First-principles data

## wurtzite BeTe [P63mc]
GFN1-xTB (tight binding) results
volume per atom: 21.4 Å³/atom

## rock-salt BN
rVV10 results
E_form: 0.59 eV atom⁻¹
expt.: BN (hexagonal, P63/mmc): formation enthalpy -59.97 kcal/mol, or -1.3 eV/atom (298 K, fluorine combustion calorimetry)

## ScInC3N6 [R3c]
DFT (LDA) results
electron effective mass: 1.01 mₑ

## AuNaH2O2 [Pm, no. 6]
DFT (PBEsol) results
volume per atom: 10.8 Å³/atom

## CdSiMoO6 [P312, no. 149], +3.6% uniaxial deformation along [1-100]
TPSS results
calculated Eg^dir: 2.138 eV

## 2H-GaCuO2 [P63/mmc, no. 194]
DFT (PBE) results
bulk modulus B0: 149 GPa
expt.: GaCuO2 (delafossite, R-3m): bulk modulus 202 GPa (powder)

## FeSrO2 [P4/mmm, no. 123]
DFT (PBEsol) results
density: 5.460 g/cm3
average distance from each atom to its closest neighbor: 2.349 angstrom
a-axis lattice constant: 3.370 angstrom
lattice parameter c: 4.698 angstrom
Sr-site bond length averaged over the 6 nearest neighbours: 2.372 angstrom
expt.: a = 3.991, c = 3.475 Å (diffraction)

## ReScC2 [P63/mmc, no. 194]
DFT (PBEsol) results
E_form: -0.41 eV atom⁻¹

## HgZnSSe [R3m], +1% biaxial strain in the (0001) plane
DFT (PBE) results
remark: without LO-TO splitting
highest optical phonon frequency at Γ: 252 cm⁻¹

## YScMgO4 [Aem2, no. 39], under 6 GPa pressure
PBE0 results
calculated energy gap: 6.08 eV

## GeSe, freestanding sheet
HSE06+D3(BJ) results
calculated Eg^dir: 3.293 eV

## AlScLa2O6 [P4/mmm, no. 123]
DFT (PBEsol) results
bulk modulus B0: 189 GPa

## GaMn5CrGe [Amm2, no. 38], [001], [010] shear strain component = +1.8%
DFT (PBEsol) results
remark: doubtful
average distance from each atom to its closest neighbor: 2.437 angstrom
shortest Mn–neighbor distance in the first coordination shell: 2.399 angstrom
longest Mn bond length in the first coordination shell: 2.699 angstrom

## A15 AuV3
MACE-MPA-0 (machine-learned potential) results
E_form: -0.04 eV atom⁻¹

## Hg2CdSe3 [P3m1, no. 156]
DFT (r2SCAN) results
volume per atom: 29.4 Å³/atom

## Bi2Ca4PN [Amm2, no. 38]
DFT (r2SCAN) results
density of states within about 0.2 eV of the Fermi energy: 0.178 states/eV per atom

## NiAuSn8 [C222], -2.25% uniaxial strain along [010], other dimensions held
DFT (PBEsol) results
average distance from each atom to its closest neighbor: 2.700 angstrom
shortest Ni–neighbor distance in the first coordination shell: 2.681 angstrom
longest Ni bond length in the first coordination shell: 2.691 angstrom

## AlGa3PAs3 [Amm2, no. 38]
GW (G₀W₀@PBE) results
calculated Eg^dir: 1.425 eV

## MoWS3Se [Cm, no. 8]
PBE+D3(BJ) results
lowest zone-centre optic mode frequency (negative when imaginary): 134.1 cm⁻¹
average electronic part of the relative permittivity: 12.77
polarization-averaged long-wavelength refractive index: 3.573

## Al2PSb [P3m1, no. 156], -1% uniaxial deformation along [11-20]
DFT (PBEsol) results
lowest zone-centre optic mode frequency (negative when imaginary): 62.34 cm⁻¹

## wurtzite BP
DFT (PBEsol) results
C33: 464.7 GPa
C44: 133.6 GPa

## Sn5Ge3Si4 [P3m1, no. 156], -4.5% strain along the [1-100] axis, no transverse cell relaxation
DFT (PBEsol) results
uniaxial stress (tension positive): -4.863 GPa

## LiCl [Fm-3m], on the lattice of LiBr
PBE+D3(BJ) results
average electronic part of the relative permittivity: 2.775
polarization-averaged long-wavelength refractive index: 1.666
ne − no: 0.000
expt.: unstrained LiCl (Fm-3m): electronic permittivity 2.7 (table mostly at 300 K); unstrained LiCl (rocksalt, Fm-3m): refractive index 1.66 (single crystal)

## ZrN [P63/mmc]
DFT (LDA) results
remark: doubtful
⟨vF⟩: 4.870 10⁵ m/s

## Ti2ZrHfO8 [C222, no. 21]
DFT (r2SCAN) results
E_form: -3.50 eV atom⁻¹

## ZrSrTe3 [P63/mmc, no. 194]
PET-OMat-S (machine-learned potential) results
volume per atom: 33.8 Å³/atom

## Ga2PbH2 [P-3m1, no. 164]
PET-OMat-S (machine-learned potential) results
lowest zone-centre optic mode frequency (negative when imaginary): -64.33 cm⁻¹

## Zn5Se2Te3 [R3m, no. 160]
PET-MAD-S 1.6 (machine-learned potential) results
bulk modulus B0: 51 GPa

## GaInP2 [Pmn21, no. 31], ordered Pm structure with 50% unlike-atom pairs
DFT (r2SCAN) results
remark: doubtful: it includes the strain energy of another functional's geometry
energy per atom referenced to the P3m1 atomic arrangement: -12.92 meV/atom

## Ga3ScC [Pm-3m, no. 221]
DFT (PBEsol) results
remark: doubtful
density of states within about 0.2 eV of the Fermi energy: 0.610 states/eV per atom

## TiSiO4 [P2], +2% biaxial strain in the (010) plane
MACE-MPA-0 (machine-learned potential) results
E(ε) − E(0): 2.723 meV/atom
mean in-plane stress σ∥ (positive = tensile): 1.393 GPa

## Al2InBSb4 [P3m1, no. 156]
PET-OMAD-S (machine-learned potential) results
bulk modulus B0: 54 GPa